First-principles data

| Formula | Symmetry | System | Functional | Remark | Result | observed |
|---|---|---|---|---|---|---|
| K2Mn3O7 | P-1 | - | r2SCAN | - | calculated bandgap 1.9 eV | - |
| Ag2InBSe4 | P1 | spin polarization neglected | r2SCAN+rVV10 | - | cell volume per atom 23 Å^3/atom | - |
| Sc5As4Te | P63/mmc | - | r2SCAN | - | heat of formation -1.6 eV/atom | - |
| La2Ni4AlSi3 | P4mm | - | r2SCAN | - | magnetization M 0.0 μB/atom | - |
| palladinite (PdO) | - | (101) facet | r2SCAN | - | E_vac − EF 5.2 eV | - |
| Ga8Sb7P | F-43m | - | HSE06 | - | heat of formation -0.2 eV/atom | - |
| CaTeF6 | Fm-3m | - | HSE06 | - | calculated bandgap 5.8 eV | - |
| Na4WO5 | P-1 | - | r2SCAN | - | heat of formation -2.2 eV/atom | - |
| Li2Mg3Cl8 | C2/m | - | r2SCAN | - | cell volume per atom 21 Å^3/atom | - |
| Sr2ScTaO6 | P21/c | - | diffusion Monte Carlo on cohesion (with LDA's fixed nodes) | - | DMC atomization energy per atom 6.68 eV/atom | - |
| Dy3CrS6 | Pnnm | - | r2SCAN | - | cell volume per atom 20 Å^3/atom | - |
| Sc4Ir3 | R-3m | - | r2SCAN | - | B0 137 GPa | - |
| FeUO4 | Pbcn | - | r2SCAN | - | cell volume per atom 12 Å^3/atom | volume = 12.42 Å³/atom (diffraction) |
| Li2BaTe2 | P-3m1 | - | HSE06 | - | calculated bandgap 2.9 eV | - |
| Li2VF5 | C2/c | - | r2SCAN+U | - | largest atomic magnetic moment 1.52 μB; saturation magnetic polarisation Js 0.00 T; energy gain of the FM state over the most stable alternative spin configuration -1 meV per magnetic atom | - |
| ScMn2B2 | I4/mmm | transition: Néel | r2SCAN disordered spins | - | mean-field estimate of T_N from the spin-disordered state 1574 K | - |
| 2H-YCuO2 | P63/mmc | (21-30) surface | r2SCAN | - | surface energy per unit area 1.1 J/m2 | - |
| HfTa3N6 | P21/m | (101) surface | r2SCAN | - | E_vac − EF 5.0 eV | - |
| PuGa4 | Imma | - | r2SCAN | - | cell volume per atom 19 Å^3/atom | - |
| Fe5Ga3Ge2 | Cmcm | - | r2SCAN | - | heat of formation -0.1 eV/atom | - |
| Nb4Co4Si7 | I4/mmm | - | PBEsol+DMFT at 600 K with a fixed double counting, paramagnetic | - | calculated paramagnetic-phase band gap from dynamical mean-field theory 0.0 eV; m*/m_DFT from DMFT 1.18; Sommerfeld parameter γ per f.u. in dynamical mean-field theory (DMFT) 23.2 mJ/(mol K²); maximum DMFT instantaneous local moment √⟨m_z²⟩ 1.72 μB; DMFT long-time local moment along one axis in the paramagnetic state, maximum over sites 0.10 μB | - |
| Ag3AsSe4(110) slab | Pmn2_1 | - | r2SCAN | - | surface energy per unit area 0.2 J/m2 | - |
| SrPdSn3 | I4mm | - | PBEsol | - | magnetization M 0.0 μB/atom | - |
| Ca4MnO5 | C2/m | - | HSE06 | - | heat of formation -2.8 eV/atom | - |
| α-NaVO2 | - | - | r2SCAN | - | calculated bandgap 0.5 eV | - |
| NiIrSi | F-43m | - | PBEsol+DMFT at 600 K with a fixed double counting, paramagnetic | - | calculated paramagnetic-phase band gap from dynamical mean-field theory 0.0 eV; m*/m_DFT from DMFT 1.15; Sommerfeld parameter γ per f.u. in dynamical mean-field theory (DMFT) 3.3 mJ/(mol K²); maximum DMFT instantaneous local moment √⟨m_z²⟩ 0.99 μB; DMFT long-time local moment along one axis in the paramagnetic state, maximum over sites 0.03 μB | - |
| cubic antiperovskite Ca3PN(100) slab | - | - | r2SCAN+rVV10 | may be polar | surface energy per unit area 1.2 J/m2 | - |
| Ga2Se3 | R-3c | - | r2SCAN | - | ρ_calc 5.80 g/cm³; decomposition energy ΔEd (compound minus competing phases) 218 meV per atom; atomization energy per atom 3.14 eV/atom; total DOS at the Fermi energy 0.01 per eV per atom | Ga2Se3 (phase not stated): cohesive energy = 3.37 eV per atom (heats of formation) |
| Y3GaS6 | Cmc2_1 | - | r2SCAN | - | magnetization M 0.0 μB/atom | - |
| Sr3V2O8(10-11) slab | R-3m | - | r2SCAN+rVV10 | - | ionisation energy 4.9 eV | - |
| Mn2Co3Al | P-3m1 | - | r2SCAN | the magnetic order is undecided | largest atomic magnetic moment 2.91 μB; saturation magnetic polarisation Js 1.37 T; magnitude of the spin polarization at the Fermi level 86 %; energy gain of the FM state over the most stable alternative spin configuration 1 meV per magnetic atom | - |
| Ba2MnTe3 | Pnma | - | r2SCAN+rVV10 | - | largest atomic magnetic moment 4.31 μB; saturation magnetic polarisation Js 0.00 T; energy gain of the FM state over the most stable alternative spin configuration -33 meV per magnetic atom | - |